Simulation summary

MACE-MPA-0 (machine-learned potential) run on silica (I-4, No. 82), (110) face, 12.5 Å film (remark: doubtful) finished: surface energy per unit area = 1.57 J/m2; vs expt.: SiO2 (phase not stated): mean surface energy 0.307 J/m² (silica)
AM05 run on BiNaSSe (R3m, No. 160) (remark: doubtful) finished: mh* (harmonic average over directions) = 0.798 m0
PET-MAD-S 1.6 (machine-learned potential) run on HgCs2TeS (Pmc2_1, No. 26) finished: Voigt–Reuss–Hill shear modulus = 5.44 GPa, modulus of elasticity (Hill average) = 14.34 GPa, maximum phonon frequency at Γ (simulation cell) = 348.1 1/cm, mixing enthalpy with respect to Pbam Cs2HgS2 and Pbam Cs2HgTe2 = 10.48 meV per atom, Voigt-Reuss-Hill Poisson ratio ν_VRH = 0.318, longitudinal wave velocity of the polycrystalline aggregate = 2.048 km s⁻¹
RPBE run on Ti3CN2 (I4/mmm, No. 139), (001) face, 19.1 Å film (remark: doubtful: it includes the strain energy of another functional's geometry) finished: surface energy per unit area = 0.77 J/m2
DFT (PBEsol) run on ScYF6 (Fm-3m, No. 225) finished: calculated band gap = 6.81 eV
r2SCAN meta-GGA run on HfZr, (11-20) film, about 8 Å thick, with Al for the outermost Hf finished: work function Φ = 3.51 eV
PBE+D3(BJ) run on Sn2S3Se (Cm, No. 8) (remark: doubtful) finished: mh* (harmonic average over directions) = 0.766 m0
SevenNet-l3i5 (machine-learned potential) run on V3Co (Pm-3n), Ni substituting for Co, 1 in 8 finished: ΔE_sub = 0.09 eV
HSE06@PBE run on orthorhombic BaI2 (Pnma) finished: calculated band gap = 4.41 eV
SCAN run on Ni3CoSi8 (Pm-3m, No. 221), neutral V(Ni), 24-atom cell finished: D(E) averaged from about 0.4 eV below to about 0.4 eV above EF = 0.241 states/eV per atom
PBE+D3(BJ) run on clinoenstatite-type magnesium metagermanate, (001) face, 7.7 Å film (remark: doubtful: it includes the strain energy of another functional's geometry) finished: surface energy per unit area = 1.56 J/m2
DFT (PBEsol) run on TiGe2O6 (C2, No. 5) finished: density = 3.513 g/cm³, a-axis lattice constant = 9.519 Å, lattice constant b = 4.968 Å, length of lattice vector c = 5.781 Å, β angle of the conventional unit cell = 91.31 deg, average distance d_avg from Ti to the 4 nearest atoms = 1.812 Å
revPBE run on anatase-type zirconia, (110) face, 5.7 Å film (remark: doubtful: it includes the strain energy of another functional's geometry) finished: surface energy per unit area = 1.29 J/m2; vs expt.: ZrO2 (phase not stated): mean surface energy 0.6 J/m²
RPBE run on lithium orthotitanate (Cmcm, No. 63), Sb(Ti), 1 in 4 (remark: doubtful: it includes the strain energy of another functional's geometry) finished: ΔE_sub = 6.17 eV
DFT (PBEsol) run on ZnMg4O5 (C2/m, No. 12), (100) face, 12.9 Å film finished: EA = 4.12 eV
HSE06@PBE run on α-cristobalite germanium dioxide, (100) face, 9.9 Å film finished: calculated band gap = 5.11 eV; vs expt.: bulk GeO2 (rutile, P42/mnm): optical gap 5.35 eV (direct-allowed transition)
DFT-LDA run on Bi2Sb2SeTe5 (Pm, No. 6) finished: bulk modulus = 39 GPa
revPBE run on fcc gold, (001) face, 10.2 Å film finished: work function Φ = 4.86 eV; vs expt.: work function 5.47 eV (fcc, single crystal, (001) face)
DFT (PBEsol) run on Ge3Sn3N8 (C2, No. 5), Al(Ge) (site 1 of 2), 8.33% Al finished: total spin magnetic moment of the cell = 1 Bohr magnetons, maximum spin magnetic moment on a single atom = 0.152 Bohr magnetons
revTPSS run on graphite (C) (P63/mmc), sheet, 2 layers (remark: doubtful) finished: work function Φ = 4.18 eV; vs expt.: C (graphene, P63/mmc): work function 4.46 eV (monolayer, threshold X-PEEM)
DFT (PBEsol) run on PtCu2 (C2/m), (100) surface, 7.9 Å film (remark: doubtful) finished: D(E) averaged from about 0.2 eV below to about 0.2 eV above EF = 0.533 states/eV per atom
r2SCAN meta-GGA run on Fe (Fm-3m), (001) surface, 13.6 Å film (remark: doubtful) finished: work function Φ = 4.98 eV; vs expt.: Fe (bcc, Im-3m): work function 4.68 eV (single crystal, (001) face)
DFT-LDA run on tantalum phosphide (P-6m2, No. 187), (11-20) face, 6.6 Å film finished: calculated band gap = 0.00 eV; vs expt.: bulk TaP (I41md): band gap 0 eV (metallic, no gap)
DFT (PBE) run on WSSe (P-6m2, No. 187), neutral W(S), 24-atom cell finished: total spin magnetic moment of the cell = 2 Bohr magnetons, maximum spin magnetic moment on a single atom = 1.815 Bohr magnetons
DFT (PBEsol) run on cobalt antimony sulfide (P2_13, No. 198), neutral V(Sb), 24-atom cell (remark: doubtful: the moment doesn't fit the electron count, so bands are partly filled on this k-mesh) finished: calculated energy of the lowest unoccupied state relative to the highest occupied state = 0.000 eV
DFT-LDA run on cesium hexachlorogermanate, thin (111)-oriented layer, about 11 Å thick, with Li for the outermost Cs finished: calculated band gap = 1.74 eV
RPBE run on ZrSSe (Imma, No. 74), (110) face, 8.0 Å film finished: EA = 4.91 eV
optB88-vdW run on Pt2MoSi3 (Pmc2_1, No. 26), neutral V(Mo), 24-atom cell finished: D(E) averaged from about 0.4 eV below to about 0.4 eV above EF = 0.250 states/eV per atom
DFT (PBE) run on CuAgBaO2 (C2/c, No. 15) finished: ΘD (elastic) = 220.9 K
DFT (PBEsol) run on AgCrSeTe (R3m) finished: a-axis lattice constant = 4.308 Å, length of lattice vector c = 19.57 Å, density = 5.805 g/cm³, average nearest-neighbor distance = 2.450 Å, closest atom–atom distance = 2.309 Å
DFT (PBE) run on Ge2STe (Cm, No. 8) finished: closest atom–atom distance = 2.500 Å
DFT (PBE) run on ZnCdSSe (P3m1, No. 156) finished: atomic volume = 24.8 Å^3/atom